Computed values

At the r2SCAN-L level, KNbO3 [Amm2] (+4.5% shear strain between [001] and [100]) (remark: doubtful: the cells may differ in a second way, such as a distortion that only some of them made, so their differences needn't come from the stated change) shows a computed minimum vertical band gap of 3.082 eV.
At the PBEsol level, Cs4CdBi2Cl12 [R-3m] shows a computed minimum vertical band gap of 2.778 eV. In the lab, it shows an optical gap of 3.33 eV (powder, diffuse reflectance).
According to HSE06, hexagonal WSi₂ (uniaxial strain ε = +2% along [0001]) has a computed minimum vertical band gap of 1.132 eV and a median optical excitation energy of 3.936 eV.
At the PBE0 level, rock-salt CaO [Fm-3m] (uniaxial strain ε = -1.2% along [110]) shows a computed minimum vertical band gap of 6.440 eV. When unstrained CaO (NaCl structure, Fm-3m) is measured, the smallest direct gap is 6.88 eV (2 K, at X).
According to r2SCAN+D3(BJ), triclinic C₂₀F₁₄N₄ [P-1] (at 3 GPa) has a computed minimum vertical band gap of 1.679 eV.
At the AM05 level, cubic Rb₂SiH₆ [Fm-3m] shows a computed minimum vertical band gap of 2.442 eV.
At the LDA level, monoclinic K₂Ga₂As₃ (potassium gallium arsenide) [P2₁/c] shows a computed minimum vertical band gap of 0.880 eV.
According to HSE06, MgAl2O4 [R3m] (-3.6% uniaxial strain along [11-20], other dimensions held) has a computed minimum vertical band gap of 6.812 eV, a hole eff. mass (directional harmonic avg.) of 1.702 mₑ, an E_strain of 15.26 meV/atom and a tension-positive uniaxial stress of -14.87 GPa.
According to HSE06, tetragonal AgCuHgGeTe₄ [I-4] (ε = +1.6% along [110], all other strain components zero) has a computed minimum vertical band gap of 0.165 eV.
At the sX-LDA level, tetragonal PtS (platinum sulfide) [P4₂/m] ([100]–[001] shear strain: +0.75%) shows a computed minimum vertical band gap of 1.294 eV. Experimentally, unstrained PtS (P42/mmc) has a band gap of 0.64 eV (thermal gap).
According to HLE17, monoclinic C₄H₃BrN₂ [P2₁/c] (at 2 GPa) has a computed minimum vertical band gap of 3.678 eV.
According to DD-r2SCANH, monoclinic Lu₂ScAlO₆ (lutetium scandium aluminum oxide) [C2/m] (uniaxial strain ε = -3% along [010]) has a computed minimum vertical band gap of 6.534 eV.
According to rVV10, C6H8As2 [P21/c] (at 8 GPa) has a computed minimum vertical band gap of 0.827 eV.
At the HSE06 level, MgSn2S2Se [I4mm] (on the lattice of MgPb2S2Se) shows a computed minimum vertical band gap of 0.858 eV.
At the r²SCAN level, tetragonal Sn₄CdS₄Te [I4/m] shows a computed minimum vertical band gap of 0.928 eV.
At the HSE06+D3(BJ) level, rhombohedral HgI₂ (mercury iodide) [R-3m] shows a computed minimum vertical band gap of 2.135 eV. Measurements on HgI2 (red tetragonal, P42/nmc) find a band gap of 2.1 eV (300 K).
According to PBEsol, Al4SnGeTe2 [I-4] (+2.4% uniaxial strain along [110], other dimensions held) has a computed minimum vertical band gap of 0.729 eV.
According to GW (G₀W₀@r2SCAN), C10H8BrN3O2 [P21/m] has a computed minimum vertical band gap of 4.924 eV.
At the BEEF-vdW level, monoclinic In₆S₇ (indium sulfide) [P2₁/m] (under biaxial strain of +1.5% in the (001) plane, other dimensions fixed) shows a computed minimum vertical band gap of 0.530 eV. When unstrained In6S7 (P21/m) is measured, the band gap is 0.64 eV (single crystal, electrical conductivity and Hall coefficient against temperature).
At the rev-vdW-DF2 level, trigonal Ga₅Al₃Se₇S [P3m1] shows a computed minimum vertical band gap of 0.740 eV.
According to HSE06+D3(BJ), rhombohedral CrO₂ (chromium oxide) [R3m] has a computed minimum vertical band gap of 1.899 eV.
At the HSE06 level, trigonal BaSnV₂O₈ (barium tin vanadium oxide) [P-3m1] (in the BaTiV₂O₈ lattice) shows a computed minimum vertical band gap of 5.044 eV.
At the GW (G₀W₀@HSE06) level, tetragonal HfSi₅N₈ [I-4] (under biaxial strain of +3% in the (001) plane, other dimensions fixed) shows a computed minimum vertical band gap of 4.940 eV.
At the GW (G₀W₀@PBE) level, cubic Mg₂Si (magnesium silicide) [Fm-3m] shows a computed minimum vertical band gap of 2.377 eV. In experiments on it, the smallest direct gap is 2.17 eV.
At the HSE06+D3 level, triclinic C₂H₇ClN₄O₄S [P-1] shows a computed minimum vertical band gap of 4.574 eV.
According to HSE06@PBE, Ga2AlP3 [Cm] (at 1 GPa) has a computed minimum vertical band gap of 2.328 eV.
According to HSE06+D3(BJ), WS3 [Pbcn] (at 0.5 GPa) has a computed minimum vertical band gap of 1.303 eV.
At the r2SCANh level, tetragonal La₂MoO₆ (lanthanum molybdenum oxide) [I-42m] shows a computed minimum vertical band gap of 4.840 eV and a median optical excitation energy of 9.138 eV. Experimentally, it has a band gap of 3.65 eV (powder, absorption edge from reflection spectrum).
According to MGGAC, monoclinic PS₂ [C2/m] (in the AsS₂ lattice) has a computed minimum vertical band gap of 1.991 eV.
According to HSE06, hexagonal MgCd₅Se₆ (magnesium cadmium selenide) [P-62m] (in the Ca₅MgSe₆ lattice) has a computed minimum vertical band gap of 1.226 eV.
According to rVV10, rhombohedral YOF [R-3m] has a computed minimum vertical band gap of 4.861 eV. In experiments on it, the band gap is 7.2 eV (powder).
According to HSE03, C5H5NO3S [P21/c] (at 3 GPa) has a computed minimum vertical band gap of 4.014 eV.